Simulation summary

[LDA] ZrScRh10 (C2/m), -2.25% uniaxial strain along [100]: DOS near EF (about ±0.4 eV) = 1.098 states/eV per atom, E_strain = 5.231 meV atom⁻¹, longitudinal stress in uniaxial tension (+) or compression (−) = -5.359 GPa
[MACE-MPA-0+D3(BJ) (machine-learned potential)] MgSnO₃ (magnesium metastannate) (#11), (001)-plane biaxial strain: -1.5% (remark: without LO-TO splitting): maximum zone-center phonon frequency (no LO-TO splitting) = 722 cm^-1
[LDA] Cu₃K₂RbAs₂ (#166): bulk modulus B = 33 GPa
[r2SCAN] CsLaS2O8 (P-3m1) (remark: without LO-TO splitting): maximum zone-center phonon frequency (no LO-TO splitting) = 1280 cm^-1
[MVS] Pt₃NiCo₂Fe₂ (#69): magnetic moment per atom = 1.53 μ_B/atom
[SevenNet-l3i5 (machine-learned potential)] Rb2NaLiTe2 (P-4m2): lowest optical phonon frequency at Γ (imaginary shown as negative) = 47.46 cm^-1
[HSE06] PbSnZnBeAs₄ (#82): cell volume per atom = 24.3 Å³ per atom
[r2SCAN+D3(BJ)-ATM] Ag₃K₂CsSb₂ (#166): theoretical minimum direct energy gap = 1.406 eV
[r2SCAN] Ga₂CuAsSe₂ (#119): cell volume per atom = 22.2 Å³ per atom
[r2SCAN+D3(BJ)] SnCdK₂S₄ (#5): cell volume per atom = 27.7 Å³ per atom
[HSE12s] Sn₂Ge₃C (#8): theoretical bandgap energy = 0.00 eV
[r2SCAN] AgPdYCa (#216): ρ_calc = 6.304 g/cm3, average nearest-neighbor distance ⟨dNN⟩ = 3.085 Å, cell parameter a = 7.125 Å, avg. NN distance at the Pd site (8 neighbors) = 3.085 Å
[HSE06] AlPt₂Sc (#194): theoretical bandgap energy = 0.00 eV
[HSE06] SnMnSr₂O₆ (#87): magnetic moment per atom = 0.30 μ_B/atom
[HSE06] MgHgSeTe (Cm): theoretical bandgap energy = 0.62 eV
[N12] chalcopyrite AgGaS2 (I-42d), +1.5% uniaxial strain along [001]: cell volume per atom = 21.1 Å³ per atom [lab value: unstrained AgGaS2 (I-42d): volume 21.30 Å³/atom (diffraction)]
[PET-OMAD-S (machine-learned potential)] Ti2MoIr (Fm-3m): cell volume per atom = 14.7 Å³ per atom
[r2SCAN] NiTaGe (#62) (remark: without LO-TO splitting): maximum zone-center phonon frequency (no LO-TO splitting) = 305 cm^-1
[GW (G₀W₀@r2SCAN)] Zn₃MgSe₂Te₂ (#156): theoretical minimum direct energy gap = 2.025 eV
[MACE-MPA-0 (machine-learned potential)] GaRhIrSc (#216) (remark: without LO-TO splitting): maximum zone-center phonon frequency (no LO-TO splitting) = 250 cm^-1
[PBEsol] Co₃AsTe₄ (#121): formation energy = 0.18 eV atom⁻¹
[MACE-MPA-0 (machine-learned potential)] Zn₃PbS₄ (#215): cell volume per atom = 23.6 Å³ per atom
[HSE06] Sn₂RuIrLaCa (#25): cell volume per atom = 24.2 Å³ per atom
[PET-MAD-S 1.6 (machine-learned potential)] CuPdPtHf (#119): cell volume per atom = 15.2 Å³ per atom